Relaxed structures from a DFT study of interstitial Mo in Ga2O3 (C2/m)

They can include metastable forms and reference structures, such as a clean host or a free molecule. Learned potentials proposed many of the starting structures, and made any amorphous part.

A periodic cell (Ga32MoO48), relaxed in r2SCAN with forces of up to 0.15 eV/Å left:
81
Lattice="7.5168 1.5199 -5.6385 -6.1282 7.5993 -0.0024 4.7396 7.5993 5.6432" pbc="T T T"
O 3.386 6.084 -5.294
Ga 5.28 3.075 -4.635
Ga 5.31 6.086 -4.571
O 7.163 3.068 -4.265
O 1.044 7.567 -4.269
Ga 1.985 9.12 -4.072
Ga 8.131 4.618 -4.01
Ga 2.04 6.045 -4.016
O 4.862 1.498 -3.565
O 4.976 4.546 -3.396
O 4.8 7.534 -3.399
O 2.636 9.11 -2.383
O 2.534 6.049 -2.254
O 2.544 12.178 -2.26
O 8.664 7.647 -2.206
O 2.621 3.033 -2.145
Ga -0.949 9.074 -1.836
Ga 5.53 10.671 -1.751
Ga 5.519 7.55 -1.721
Ga 5.422 4.486 -1.612
Ga -0.727 6.093 -1.634
O 0.271 4.552 -1.426
O 6.441 6.012 -1.368
O 6.425 9.115 -1.362
O 6.443 12.211 -1.398
O 0.27 7.674 -1.295
O 0.262 10.482 -1.279
Ga 2.313 7.602 -1.211
Ga 2.327 10.636 -1.216
Ga 8.332 6.073 -1.082
Ga 2.141 1.535 -1.02
Ga 2.167 4.585 -1.04
Ga 8.307 9.091 -0.94
O -2.093 6.06 -0.351
O 4.188 7.562 -0.401
O 4.201 10.697 -0.418
O 4.078 13.659 -0.371
O -2.013 3.098 -0.299
O 4.045 4.593 -0.347
O -2.013 9.133 -0.278
O 10.246 9.068 -0.33
O 2.246 9.147 0.015
O 1.963 3.054 0.338
O 2.022 6.137 0.299
O -4.177 7.615 0.292
O 8.142 7.553 0.335
O 2.023 12.114 0.322
O 8.134 10.67 0.436
Mo 0.164 9.082 0.503
Ga 4.188 9.143 0.764
Ga 3.904 6.092 1.004
Ga 3.866 12.145 1.039
Ga 3.911 15.144 0.987
Ga -2.436 7.554 1.126
Ga -2.36 10.719 1.104
O -0.303 4.655 1.381
O 5.798 6.089 1.431
O 5.916 9.106 1.425
O -0.493 10.729 1.441
O 5.767 12.113 1.416
O -0.594 7.526 1.461
Ga 0.697 6.217 1.642
Ga 0.675 12.119 1.646
Ga 6.878 7.555 1.699
Ga 6.856 10.66 1.746
Ga 1.904 8.985 2.099
O 3.428 4.653 2.225
O 3.481 7.733 2.166
O -2.716 9.156 2.214
O 3.441 10.476 2.158
O 3.544 13.669 2.214
O 1.212 12.139 3.411
O 1.257 15.239 3.456
O 1.303 9.134 3.779
Ga 4.025 7.602 3.976
Ga 3.985 10.647 3.963
Ga -2.107 12.186 3.958
O 5.009 9.134 4.238
O -1.08 13.697 4.218
Ga 0.832 13.665 4.54
Ga 0.794 10.701 4.671

A periodic cell (Ga32MoO48, charge +1, net moment 3 μB), relaxed in HSE06 with forces of up to 0.30 eV/Å left:
81
Lattice="7.5168 1.5199 -5.6385 -6.1282 7.5993 -0.0024 4.7396 7.5993 5.6432" pbc="T T T"
O 3.387 6.076 -5.267
Ga 5.278 3.055 -4.649
Ga 5.303 6.052 -4.564
O 7.168 3.022 -4.278
O 1.052 7.557 -4.281
Ga 2.019 9.093 -4.09
Ga 8.138 4.552 -4.004
Ga 2.019 6.027 -4.012
O 4.856 1.483 -3.585
O 4.984 4.52 -3.395
O 4.884 7.529 -3.401
O 2.61 9.091 -2.378
O 2.506 6.035 -2.247
O 8.631 7.596 -2.189
O 2.533 12.147 -2.25
O 2.589 3.014 -2.134
Ga -0.93 9.089 -1.879
Ga 5.517 7.537 -1.697
Ga 5.531 10.652 -1.726
Ga 5.399 4.497 -1.615
Ga -0.731 6.086 -1.632
O 0.268 4.554 -1.402
O 6.425 5.997 -1.351
O 6.408 12.204 -1.369
O 0.237 7.676 -1.308
O 6.405 9.095 -1.328
O 0.244 10.512 -1.312
Ga 2.305 7.579 -1.221
Ga 2.327 10.611 -1.221
Ga 8.317 6.044 -1.063
Ga 2.146 1.511 -1.013
Ga 2.168 4.564 -1.03
Ga 8.292 9.059 -0.944
O 4.167 7.547 -0.396
O 10.224 9.065 -0.358
O 4.173 10.658 -0.403
O 4.068 13.644 -0.366
O 4.034 4.585 -0.346
O -2.078 6.047 -0.346
O -1.951 9.112 -0.298
O 2.201 9.101 0.027
O 2.004 6.127 0.327
O -4.115 7.605 0.313
O 1.99 3.021 0.364
O 8.139 7.537 0.352
Mo 0.176 9.121 0.412
O 2.017 12.101 0.35
O 8.129 10.662 0.455
Ga 4.179 9.11 0.771
Ga 3.881 6.085 1.014
Ga 3.864 12.148 1.039
Ga 3.915 15.135 0.979
Ga -2.326 7.527 1.123
Ga -2.345 10.712 1.134
O -0.307 4.574 1.377
O 5.781 6.104 1.436
O -0.448 7.521 1.432
O 5.895 9.097 1.443
O -0.47 10.736 1.4
O 5.758 12.093 1.429
Ga 0.684 6.101 1.666
Ga 6.872 7.558 1.704
Ga 0.654 12.149 1.66
Ga 6.847 10.642 1.75
O 3.449 4.647 2.237
O 3.41 7.761 2.173
O -2.623 9.12 2.207
Ga 1.919 9.147 2.154
O 3.424 10.477 2.195
O 3.568 13.664 2.223
O 1.161 12.137 3.43
O 1.232 15.223 3.461
O 1.191 9.118 3.77
Ga 4.014 7.603 3.965
Ga 4.008 10.644 4.001
Ga -2.108 12.189 3.974
O 5.005 9.122 4.249
O -1.097 13.705 4.226
Ga 0.828 13.665 4.559
Ga 0.759 10.692 4.697
O 2.705 10.671 5.33

A periodic cell (Ga32MoO48), relaxed in HSE06 with forces of up to 0.16 eV/Å left:
81
Lattice="7.5168 1.5199 -5.6385 -6.1282 7.5993 -0.0024 4.7396 7.5993 5.6432" pbc="T T T"
O 3.385 6.079 -5.283
Ga 5.283 3.075 -4.632
Ga 5.312 6.077 -4.575
O 7.17 3.055 -4.268
O 1.053 7.57 -4.278
Ga 1.999 9.117 -4.081
Ga 8.138 4.597 -4.011
Ga 2.035 6.048 -4.01
O 4.885 1.499 -3.561
O 4.998 4.542 -3.392
O 4.84 7.535 -3.405
O 2.611 9.109 -2.38
O 2.524 12.171 -2.253
O 2.512 6.06 -2.244
O 8.639 7.641 -2.204
O 2.584 3.036 -2.149
Ga -0.913 9.078 -1.846
Ga 5.514 7.555 -1.713
Ga 5.532 10.669 -1.749
Ga 5.425 4.497 -1.608
Ga -0.727 6.086 -1.635
O 0.266 4.552 -1.414
O 6.435 6.021 -1.363
O 6.418 9.115 -1.361
O 6.429 12.211 -1.393
O 0.264 7.669 -1.298
O 0.261 10.49 -1.271
Ga 2.303 7.609 -1.196
Ga 2.325 10.633 -1.212
Ga 8.326 6.073 -1.077
Ga 2.153 1.533 -1.026
Ga 2.167 4.585 -1.038
Ga 8.303 9.091 -0.943
O 4.045 4.595 -0.352
O -2.097 6.052 -0.364
O 4.18 7.567 -0.4
O 4.197 10.692 -0.422
O 4.073 13.666 -0.378
O -2.002 9.131 -0.305
O 10.245 9.074 -0.34
O 2.246 9.156 0.022
O 2.019 6.134 0.316
O -4.153 7.615 0.299
O 8.146 7.564 0.345
O 2.028 12.124 0.334
O 1.979 3.049 0.351
Mo 0.165 9.092 0.498
O 8.139 10.668 0.453
Ga 4.172 9.147 0.766
Ga 3.901 6.09 1.009
Ga 3.87 12.151 1.034
Ga 3.918 15.15 0.986
Ga -2.407 7.546 1.118
Ga -2.343 10.716 1.105
O -0.303 4.622 1.377
O 5.799 6.097 1.422
O -0.564 7.51 1.423
O 5.902 9.112 1.413
O -0.475 10.741 1.424
O 5.77 12.118 1.412
Ga 0.684 6.177 1.645
Ga 0.673 12.135 1.648
Ga 6.862 7.566 1.687
Ga 6.842 10.658 1.738
Ga 1.896 8.998 2.11
O 3.452 4.646 2.226
O 3.469 7.733 2.175
O -2.673 9.145 2.205
O 3.437 10.484 2.171
O 3.568 13.673 2.212
O 1.184 12.146 3.415
O 1.219 15.234 3.447
O 1.261 9.138 3.773
Ga 4.031 7.605 3.975
Ga 3.995 10.644 3.973
Ga -2.105 12.189 3.961
O 5.01 9.132 4.25
O -1.089 13.7 4.224
Ga 0.826 13.668 4.539
Ga 0.782 10.704 4.674
O 2.72 10.689 5.336

A periodic cell (Ga32MoO48, net moment 2 μB), relaxed in HSE06 with forces of up to 0.17 eV/Å left:
81
Lattice="7.5168 1.5199 -5.6385 -6.1282 7.5993 -0.0024 4.7396 7.5993 5.6432" pbc="T T T"
O 3.389 6.085 -5.275
Ga 5.277 3.07 -4.649
Ga 5.302 6.062 -4.573
O 7.17 3.033 -4.276
O 1.052 7.568 -4.279
Ga 2.021 9.104 -4.1
Ga 8.143 4.565 -4.017
Ga 2.023 6.035 -4.019
O 4.861 1.499 -3.588
O 4.987 4.533 -3.397
O 4.879 7.538 -3.406
O 2.613 9.105 -2.388
O 2.515 6.044 -2.252
O 2.537 12.168 -2.262
O 8.633 7.616 -2.195
O 2.598 3.033 -2.14
Ga -0.913 9.104 -1.881
Ga 5.513 7.55 -1.701
Ga 5.537 10.671 -1.735
Ga 5.404 4.508 -1.617
Ga -0.729 6.097 -1.635
O 0.27 4.564 -1.404
O 6.427 6.013 -1.357
O 6.411 12.225 -1.374
O 0.254 7.687 -1.311
O 6.402 9.108 -1.334
O 0.262 10.526 -1.314
Ga 2.311 7.593 -1.228
Ga 2.328 10.63 -1.233
Ga 8.32 6.061 -1.07
Ga 2.165 1.526 -1.021
Ga 2.17 4.574 -1.034
Ga 8.287 9.079 -0.94
O 4.164 7.565 -0.403
O 10.224 9.081 -0.358
O 4.175 10.677 -0.424
O 4.067 13.662 -0.368
O 4.044 4.593 -0.34
O -2.075 6.061 -0.347
O -1.951 9.13 -0.306
O 2.207 9.129 0.013
O 2.003 6.141 0.321
O -4.111 7.617 0.309
O 8.136 7.554 0.344
O 2.016 12.121 0.334
O 1.996 3.037 0.357
Mo 0.185 9.121 0.425
O 8.127 10.673 0.45
Ga 4.177 9.139 0.763
Ga 3.881 6.098 1.017
Ga 3.86 12.16 1.037
Ga 3.913 15.152 0.977
Ga -2.332 7.537 1.123
Ga -2.332 10.72 1.127
O -0.311 4.583 1.373
O 5.781 6.113 1.432
O -0.458 7.52 1.43
O 5.897 9.108 1.435
O -0.45 10.738 1.414
O 5.756 12.104 1.421
Ga 0.684 6.107 1.661
Ga 6.869 7.568 1.7
Ga 6.845 10.655 1.748
Ga 0.666 12.163 1.655
Ga 1.916 9.098 2.147
O 3.454 4.649 2.231
O 3.413 7.754 2.172
O -2.62 9.132 2.199
O 3.42 10.484 2.176
O 3.566 13.682 2.219
O 1.174 12.155 3.425
O 1.236 15.235 3.456
O 1.166 9.134 3.757
Ga 4.022 7.619 3.967
Ga 4.004 10.653 3.981
Ga -2.111 12.208 3.972
O 5.017 9.138 4.249
O -1.088 13.718 4.231
Ga 0.834 13.68 4.552
Ga 0.763 10.709 4.681
O 2.707 10.678 5.327

A periodic cell (Ga32MoO48), relaxed in DD-RSH-CAM with forces of up to 0.12 eV/Å left:
81
Lattice="7.5168 1.5199 -5.6385 -6.1282 7.5993 -0.0024 4.7396 7.5993 5.6432" pbc="T T T"
O 3.392 6.068 -5.267
Ga 5.289 3.07 -4.635
Ga 5.317 6.067 -4.58
O 7.181 3.045 -4.288
O 1.065 7.573 -4.303
Ga 2.009 9.112 -4.075
Ga 8.141 4.579 -4.005
Ga 2.031 6.053 -4.006
O 4.925 1.498 -3.563
O 5.032 4.534 -3.393
O 4.886 7.534 -3.413
O 2.576 9.108 -2.363
O 2.472 6.07 -2.237
O 8.598 7.625 -2.201
O 2.488 12.159 -2.242
O 2.528 3.042 -2.149
Ga -0.896 9.084 -1.845
Ga 5.511 7.551 -1.708
Ga 5.534 10.667 -1.746
Ga 5.428 4.496 -1.606
Ga -0.724 6.096 -1.633
O 0.255 4.56 -1.399
O 6.414 9.111 -1.364
O 6.422 12.209 -1.383
O 6.426 6.019 -1.35
O 0.259 7.678 -1.308
O 0.258 10.49 -1.273
Ga 2.29 7.612 -1.18
Ga 2.321 10.627 -1.194
Ga 8.317 6.067 -1.066
Ga 2.154 1.534 -1.02
Ga 2.158 4.589 -1.037
Ga 8.298 9.083 -0.944
O 4.03 4.601 -0.37
O -2.107 6.042 -0.381
O 4.173 7.568 -0.406
O 10.23 9.072 -0.357
O 4.195 10.697 -0.426
O 4.066 13.671 -0.385
O -2.021 9.132 -0.338
O 2.266 9.157 0.05
O 2.023 6.132 0.33
O -4.138 7.612 0.316
O 1.987 3.05 0.365
O 8.151 7.569 0.358
O 2.037 12.136 0.354
Mo 0.162 9.105 0.494
O 8.149 10.662 0.464
Ga 4.176 9.15 0.755
Ga 3.901 6.089 1.004
Ga 3.877 12.16 1.034
Ga 3.925 15.155 0.979
Ga -2.379 7.54 1.104
Ga -2.335 10.72 1.095
O -0.298 4.599 1.371
O 5.799 6.109 1.414
O -0.538 7.483 1.367
O 5.905 9.119 1.395
O -0.475 10.772 1.387
O 5.776 12.122 1.406
Ga 0.675 6.147 1.646
Ga 6.856 7.576 1.684
Ga 6.839 10.663 1.731
Ga 0.666 12.151 1.652
Ga 1.927 9.018 2.129
O 3.487 4.645 2.224
O 3.479 7.745 2.181
O -2.62 9.139 2.192
O 3.46 10.481 2.182
O 3.608 13.68 2.212
O 1.135 12.151 3.425
O 1.168 15.233 3.449
O 1.221 9.135 3.768
Ga 4.036 7.608 3.982
Ga 4.005 10.645 3.985
Ga -2.103 12.187 3.965
O -1.098 13.7 4.231
O 5.007 9.132 4.26
Ga 0.817 13.671 4.545
Ga 0.777 10.704 4.681
O 2.711 10.682 5.329

A periodic cell (Ga32MoO48, net moment 2 μB), relaxed in DD-RSH-CAM with forces of up to 0.30 eV/Å left:
81
Lattice="7.5168 1.5199 -5.6385 -6.1282 7.5993 -0.0024 4.7396 7.5993 5.6432" pbc="T T T"
O 3.394 6.071 -5.264
Ga 5.286 3.068 -4.647
Ga 5.309 6.057 -4.581
O 7.182 3.032 -4.291
O 1.064 7.571 -4.299
Ga 2.023 9.105 -4.091
Ga 8.143 4.561 -4.012
Ga 2.023 6.042 -4.016
O 4.917 1.5 -3.579
O 5.024 4.53 -3.398
O 4.912 7.533 -3.412
O 2.569 9.105 -2.368
O 2.473 6.054 -2.243
O 8.595 7.61 -2.192
O 2.497 12.162 -2.249
O 2.544 3.036 -2.143
Ga -0.886 9.106 -1.868
Ga 5.514 7.553 -1.7
Ga 5.536 10.668 -1.735
Ga 5.411 4.514 -1.614
Ga -0.727 6.096 -1.634
O 0.26 4.564 -1.394
O 6.407 12.218 -1.372
O 6.421 6.018 -1.346
O 0.249 7.681 -1.307
O 6.402 9.109 -1.341
O 0.257 10.533 -1.306
Ga 2.298 7.594 -1.207
Ga 2.317 10.629 -1.213
Ga 8.313 6.062 -1.06
Ga 2.167 1.528 -1.015
Ga 2.162 4.577 -1.034
Ga 8.288 9.078 -0.941
O 4.033 4.6 -0.36
O -2.089 6.052 -0.365
O 4.159 7.57 -0.41
O 10.22 9.078 -0.368
O 4.169 10.676 -0.43
O 4.062 13.666 -0.378
O -1.97 9.132 -0.334
O 2.213 9.132 0.042
O 2.011 6.137 0.332
O -4.105 7.614 0.324
O 2.003 3.04 0.371
O 8.145 7.563 0.357
Mo 0.183 9.119 0.427
O 2.026 12.13 0.352
O 8.142 10.667 0.462
Ga 4.176 9.141 0.755
Ga 3.888 6.095 1.009
Ga 3.87 12.166 1.033
Ga 3.923 15.157 0.971
Ga -2.329 7.529 1.114
Ga -2.328 10.724 1.115
O -0.305 4.576 1.367
O 5.786 6.118 1.421
O -0.461 7.498 1.391
O 5.898 9.113 1.41
O -0.452 10.758 1.378
O 5.766 12.11 1.41
Ga 0.677 6.1 1.66
Ga 6.86 7.576 1.693
Ga 6.839 10.656 1.737
Ga 0.659 12.169 1.657
O 3.49 4.648 2.226
O 3.426 7.763 2.176
O -2.578 9.13 2.187
Ga 1.934 9.095 2.157
O 3.437 10.48 2.181
O 3.607 13.687 2.215
O 1.129 12.156 3.43
O 1.185 15.233 3.456
O 1.159 9.133 3.755
Ga 4.029 7.617 3.973
Ga 4.012 10.648 3.989
Ga -2.105 12.201 3.973
O -1.096 13.714 4.235
O 5.016 9.134 4.259
Ga 0.823 13.679 4.557
Ga 0.762 10.705 4.687
O 2.703 10.674 5.323

A periodic cell (Ga32MoO48, charge +1, net moment 3 μB), relaxed in DD-RSH-CAM:
81
Lattice="7.5168 1.5199 -5.6385 -6.1282 7.5993 -0.0024 4.7396 7.5993 5.6432" pbc="T T T"
O 3.391 6.063 -5.258
Ga 5.284 3.055 -4.649
Ga 5.308 6.047 -4.571
O 7.179 3.02 -4.292
O 1.062 7.559 -4.3
Ga 2.021 9.093 -4.088
Ga 8.139 4.549 -4.001
Ga 2.016 6.03 -4.012
O 4.907 1.485 -3.583
O 5.023 4.517 -3.395
O 4.921 7.525 -3.407
O 2.57 9.091 -2.366
O 2.464 6.041 -2.241
O 8.593 7.591 -2.182
O 2.495 12.141 -2.239
O 2.541 3.017 -2.134
Ga -0.901 9.091 -1.876
Ga 5.518 7.535 -1.695
Ga 5.537 10.65 -1.725
Ga 5.406 4.5 -1.611
Ga -0.726 6.083 -1.629
O 0.261 4.553 -1.391
O 6.401 12.204 -1.364
O 6.42 5.999 -1.339
O 0.237 7.673 -1.301
O 6.401 9.092 -1.33
O 0.245 10.515 -1.301
Ga 2.299 7.579 -1.206
Ga 2.324 10.609 -1.207
Ga 8.31 6.044 -1.054
Ga 2.149 1.51 -1.01
Ga 2.163 4.562 -1.03
Ga 8.289 9.063 -0.944
O 4.025 4.586 -0.361
O -2.088 6.043 -0.363
O 4.16 7.553 -0.404
O 10.215 9.066 -0.371
O 4.168 10.652 -0.412
O 4.061 13.65 -0.374
O -1.959 9.11 -0.322
O 2.206 9.103 0.045
O 2.013 6.12 0.341
O -4.108 7.604 0.324
O 1.997 3.018 0.377
O 8.146 7.548 0.363
Mo 0.177 9.12 0.428
O 2.026 12.114 0.369
O 8.138 10.663 0.472
Ga 4.178 9.11 0.767
Ga 3.884 6.08 1.005
Ga 3.873 12.157 1.033
Ga 3.923 15.142 0.972
Ga -2.321 7.521 1.114
Ga -2.342 10.709 1.127
O -0.303 4.565 1.371
O 5.781 6.111 1.426
O -0.446 7.495 1.398
O 5.897 9.1 1.421
O -0.471 10.758 1.367
O 5.762 12.096 1.421
Ga 0.68 6.088 1.669
Ga 6.862 7.565 1.698
Ga 6.838 10.642 1.745
Ga 0.646 12.159 1.664
O 3.486 4.644 2.23
O 3.423 7.772 2.177
O -2.58 9.115 2.2
Ga 1.94 9.148 2.167
O 3.436 10.474 2.201
O 3.609 13.67 2.219
O 1.116 12.141 3.437
O 1.187 15.221 3.46
O 1.166 9.119 3.764
Ga 4.019 7.607 3.969
Ga 4.015 10.641 4.008
Ga -2.106 12.188 3.976
O -1.107 13.706 4.228
O 5.004 9.122 4.257
Ga 0.817 13.668 4.563
Ga 0.755 10.687 4.7
O 2.7 10.667 5.324

A periodic cell (Ga32MoO48, charge +3, net moment 3 μB), relaxed in DD-RSH-CAM with forces of up to 0.25 eV/Å left:
81
Lattice="7.5168 1.5199 -5.6385 -6.1282 7.5993 -0.0024 4.7396 7.5993 5.6432" pbc="T T T"
O 3.395 6.053 -5.275
Ga 5.309 3.065 -4.712
Ga 5.287 6.04 -4.587
O 7.189 3.014 -4.266
O 1.064 7.597 -4.279
Ga 8.146 4.547 -3.992
Ga 2.024 6.062 -4.015
Ga 2.049 9.108 -3.989
O 4.858 1.505 -3.668
O 4.996 4.504 -3.436
O 4.894 7.513 -3.401
O 2.566 3.036 -2.167
O 2.463 6.073 -2.235
O 8.586 7.603 -2.216
O 2.476 9.111 -2.191
O 2.484 12.149 -2.22
Ga -0.931 9.116 -1.981
Ga 5.498 7.542 -1.698
Ga 5.51 10.655 -1.75
Ga 5.383 4.523 -1.649
Ga -0.747 6.099 -1.643
O 0.288 4.605 -1.38
O 6.385 12.193 -1.379
O 6.402 6.009 -1.343
O 0.19 7.702 -1.32
O 6.37 9.102 -1.324
O 0.196 10.529 -1.321
Ga 2.186 4.572 -1.062
Ga 8.303 6.074 -1.076
Ga 2.237 7.555 -1.122
Ga 2.26 10.671 -1.104
Ga 2.181 1.522 -1.01
Ga 8.281 9.085 -1.019
O 4.025 4.617 -0.366
O -2.088 6.048 -0.357
O 4.125 7.599 -0.391
O -1.98 9.129 -0.401
O 10.208 9.109 -0.446
O 4.137 10.63 -0.405
O 4.063 13.652 -0.384
O 8.161 7.55 0.327
Mo -0.008 9.128 0.343
O 8.154 10.672 0.339
O 2.009 3.044 0.374
O 2.018 6.178 0.359
O -4.108 7.61 0.372
O 2.063 9.141 0.372
O 2.032 12.092 0.384
Ga 4.32 9.123 0.722
Ga 3.93 15.156 0.931
Ga 3.907 6.084 0.998
Ga 3.9 12.191 1.031
Ga -2.331 7.495 1.131
Ga -2.351 10.74 1.146
O -0.319 4.548 1.354
O 5.796 6.139 1.413
O -0.448 7.515 1.413
O 5.983 9.122 1.423
O -0.463 10.754 1.388
O 5.788 12.114 1.402
Ga 0.643 6.08 1.645
Ga 6.916 7.569 1.698
Ga 6.907 10.68 1.696
Ga 0.628 12.177 1.656
O 3.49 4.674 2.23
O 3.544 7.79 2.212
O -2.597 9.121 2.173
Ga 2.238 9.151 2.229
O 3.541 10.512 2.24
O 3.608 13.689 2.204
O 1.126 12.15 3.417
O 1.062 9.128 3.509
O 1.193 15.215 3.472
Ga 4.112 7.604 4.013
Ga 4.101 10.675 4.047
Ga -2.101 12.187 3.972
O 5.046 9.139 4.289
O -1.083 13.683 4.251
Ga 0.749 10.684 4.628
Ga 0.824 13.66 4.577
O 2.696 10.646 5.256
